Computed values

According to PW91, zinc-blende CdTe (F-43m) (uniaxial [001] strain of +0.8%) has an energy difference ΔE with respect to the unstrained lattice of 0.172 meV per atom and a σ (uniaxial, tension positive) of 0.188 GPa.
According to PBE, Al3SbAs2O12 (C2) has a theoretical min. direct gap of 3.186 eV.
According to PBE, Pt2Ge3 (P-3m1) (on the lattice of Ni2Ge3) has a theoretical bandgap energy of 0.00 eV.
According to MACE-MPA-0 (machine-learned potential), B5AlN6 (R3) has a mean atomic volume of 6.6 A^3/atom.
According to GFN1-xTB (tight binding), AlB3N4 (Imm2) (at a pressure of 1.5 GPa) (remark: doubtful) has a hole conductivity effective mass (directional harmonic mean) of 1.330 mₑ.
According to HSEsol, TaAlSr2O6 (C2/m) has a theoretical min. direct gap of 5.111 eV.
According to MACE-MPA-0+D3(BJ) (machine-learned potential), Se (P3121) (strained +2.4% in shear between [0001] and [11-20]) (remark: doubtful: it relaxed to a cell whose proportions differ from the given one's by over 8%) has an energy difference ΔE with respect to the unstrained lattice of 0.550 meV per atom and a shear stress of 0.251 GPa.
According to GFN1-xTB (tight binding), Ge5Si9 (R3m) (uniaxial [0001] strain of -1.5%) (remark: doubtful: the gap is so narrow that the bands may be inverted) has a hole conductivity effective mass (directional harmonic mean) of 0.215 mₑ.
According to PET-OMat-S (machine-learned potential), AlGa2SbAs2 (P3m1) has a bulk modulus K of 55 GPa.
According to r2SCAN+D3(BJ), ReMoS4 (C2/m) has an a-axis lattice constant of 25.11 Å, a cell parameter along the b axis of 3.147 Å, a length of lattice vector c of 5.509 Å, a volumetric mass density of 6.412 g/cm^3, a mean NN distance of 2.381 Å and a lattice parameter β (conventional cell) of 102.5 deg.
At the PBE level, Ni4As3Bi (Pmm2) shows an a-axis lattice constant of 3.758 Å, a cell parameter along the b axis of 5.131 Å, a length of lattice vector c of 6.615 Å, a volumetric mass density of 8.704 g/cm^3, a mean NN distance of 2.459 Å and a shortest bond length from As to its first coordination sphere of 2.400 Å.
At the PBEsol level, Ga2InN3 (I-4m2) (uniaxial [001] strain of +1%) (remark: without LO-TO splitting) shows a highest optical phonon frequency at Γ of 644 cm⁻¹.
At the PBE0@PBE level, ordered SnGe0.5Si1.5N4 (Pm) (ε_biax = -3% in the (010) plane) shows a theoretical bandgap energy of 4.12 eV.
At the HSE06@PBE level, B1 CsH shows a theoretical min. direct gap of 3.120 eV. Experiment gives it a band gap of 4.4 eV (at zero pressure).
At the PBE level, ordered LuTa0.5Nb0.5O4 (P2) (ε_biax = +2.4% in the (010) plane) shows a longest Nb–X distance (X = first-shell neighbor) of 1.987 Å and an εzz (z normal to the (010) plane) of -3.361 %.
According to r2SCAN, ordered AlP0.5As0.5 (R3m) has an a-axis lattice constant of 3.943 Å, a length of lattice vector c of 19.32 Å, a volumetric mass density of 3.061 g/cm^3 and a mean NN distance of 2.395 Å.
At the PBEsol+U level, VLuO3 (Pm-3m) shows a mean atomic volume of 10.5 A^3/atom.
According to MACE-MPA-0 (machine-learned potential), Sb2O3 (Pccn) (ε_biax = +1.5% in the (001) plane) has a mean atomic volume of 19.4 A^3/atom. In the lab, unstrained Sb2O3 (Pccn) shows a volume of 16.56 Å³/atom (diffraction).
According to PET-MAD-S 1.6 (machine-learned potential), cubic CsPbBr3 (Pm-3m) (+3% uniaxial strain along [110], other dimensions held) has an energy difference ΔE with respect to the unstrained lattice of 3.501 meV per atom and a σ (uniaxial, tension positive) of 0.880 GPa.
According to HSE06@PBE, MgZnO2 (R-3m) has a theoretical bandgap energy of 4.47 eV. Experiment gives MgZnO2 (alloy, P63mc) a band gap of 4.5 eV (film).
According to PBE, NbAs (P63/mmc) has a mean atomic volume of 17.7 A^3/atom. Measurements on NbAs (I41md) find a volume of 17.39 Å³/atom (diffraction).
According to r2SCAN, a sheet of WSe2 has an EA of 3.65 eV.
According to PBE, Sc2YN3 (Immm) has a ΔHf of -1.80 eV/atom.
According to PBE+D3(BJ), ZrCl4 (P2/c) (uniaxial [100] strain of -2%) (remark: doubtful) has a hole conductivity effective mass (directional harmonic mean) of 1.871 mₑ.
At the PBE level, InAuSeTe (P3m1) (at a pressure of 6 GPa) shows an a-axis lattice constant of 4.335 Å, a length of lattice vector c of 6.959 Å, a volumetric mass density of 7.601 g/cm^3, a mean NN distance of 2.601 Å, a shortest bond length from Te to its first coordination sphere of 2.830 Å and a longest Te–X distance (X = first-shell neighbor) of 2.867 Å.
At the GFN1-xTB (tight binding) level, Si6Ge3CSn2 (Cm) (ε_biax = -1.5% in the (001) plane) shows a mean atomic volume of 21.7 A^3/atom.
According to PBE0, InB3P4 (P-43m) has a theoretical min. direct gap of 1.418 eV.
According to PBEsol, Au3AlTh2 (P-6m2) has a D(E) averaged from about 0.2 eV below to about 0.2 eV above EF of 0.824 states/eV per atom.
At the PBE level, FeMn (Pm-3m) shows a mean atomic volume of 11.1 A^3/atom.
At the SevenNet-0 (machine-learned potential) level, ordered LiTa0.5Nb0.5PI (P-6m2) shows a ΔHf of -0.56 eV/atom.
According to HSEsol, Pb3CdS4 (R-3m) has a theoretical bandgap energy of 0.98 eV.
At the PET-OMAD-S (machine-learned potential) level, TaN (P-62m) shows a mean atomic volume of 11.2 A^3/atom. As measured, it has a volume of 11.34 Å³/atom (diffraction).